| Formula | Symmetry | Case | Method | Remark | Result | measured |
|---|---|---|---|---|---|---|
| monoclinic Ge<sub>2</sub>H<sub>12</sub>B<sub>2</sub>N<sub>2</sub> | P2<sub>1</sub>/c, No. 14 | - | rSCAN | doubtful | hole mass (harmonic mean over directions) 2.418 m_e | - |
| C16H4Cl4N4 | P-1 | at 2 GPa | r2SCAN+D3(BJ) | doubtful | hole mass (harmonic mean over directions) 1.576 m_e | - |
| monoclinic ordered Sn<sub>0.5</sub>Ge<sub>0.5</sub>S<sub>0.5</sub>Te<sub>0.5</sub> | Pm, No. 6 | -1.5% uniaxial strain along [010] | r2SCAN+rVV10 | - | hole mass (harmonic mean over directions) 0.286 m_e; energy relative to the unstrained cell 1.089 meV/atom; uniaxial stress, positive in tension -0.860 GPa | - |
| tetragonal PbCa<sub>3</sub>Se<sub>4</sub> | P4/mmm, No. 123 | - | DFT-PBEsol | - | hole mass (harmonic mean over directions) 0.150 m_e; shear modulus (Hill average) 31.85 GPa; Young's modulus (Hill average) 79.52 GPa; elastic constant C11 94.63 GPa; elastic constant C12 46.09 GPa | - |
| C4Cl6Ge2O4Ru | P21/c | - | r2SCAN+rVV10 | doubtful | hole mass (harmonic mean over directions) 4.120 m_e | - |
| rhombohedral ScLuO<sub>3</sub> | R3c, No. 161 | - | TASK | doubtful | hole mass (harmonic mean over directions) 1.528 m_e | - |
| tetragonal PbCsBr<sub>3</sub> | - | -3% uniaxial strain along [001], other dimensions held | DFT (LDA) | - | hole mass (harmonic mean over directions) 0.198 m_e | unstrained PbCsBr3 (Pnma): hole mass 0.26 m_e (angle-resolved photoelectron spectroscopy) |
| trigonal ZrGe<sub>2</sub>O<sub>6</sub> | P-31m, No. 162 | - | TASK | - | hole mass (harmonic mean over directions) 1.964 m_e | - |
| moganite (SiO<sub>2</sub>) | - | -1.5% uniaxial strain along [100] | DFT (r2SCAN) | doubtful | hole mass (harmonic mean over directions) 3.132 m_e | - |
| tetragonal perovskite SnSrO<sub>3</sub> | - | - | r2SCAN+D3(BJ) | doubtful | hole mass (harmonic mean over directions) 1.783 m_e | - |
| monoclinic Ag<sub>2</sub>SrGeS<sub>3</sub>Se | P2<sub>1</sub>, No. 4 | - | DFT-PBEsol | doubtful: the gap is so narrow that the bands may be inverted | hole mass (harmonic mean over directions) 0.387 m_e | - |
| tetragonal VTaCu<sub>6</sub>Te<sub>8</sub> | P-4m2, No. 115 | +3% biaxial strain in the (110) plane | DFT (r2SCAN) | - | hole mass (harmonic mean over directions) 0.450 m_e; energy relative to the unstrained cell 9.141 meV/atom; mean in-plane stress, positive in tension 1.870 GPa | - |
| tetragonal SnAl<sub>4</sub>Sb<sub>2</sub>Se | I-42m, No. 121 | on the lattice of Ga4SnSb2Se | SCAN+rVV10 | - | hole mass (harmonic mean over directions) 0.276 m_e | - |
| orthorhombic Pb<sub>2</sub>BaTe<sub>2</sub>Se | Immm, No. 71 | on the lattice of SrPb2Te2Se | DFT-PBEsol | doubtful | hole mass (harmonic mean over directions) 0.192 m_e | - |
| monoclinic benzene (C6H6) | P21/c | at 4 GPa | r2SCAN+D3(BJ) | doubtful | hole mass (harmonic mean over directions) 1.780 m_e | - |
| hexagonal FeN<sub>3</sub>O<sub>3</sub>Br | P6<sub>3</sub>mc, No. 186 | at 3 GPa | r2SCAN+D3(BJ) | doubtful | hole mass (harmonic mean over directions) 2.345 m_e | - |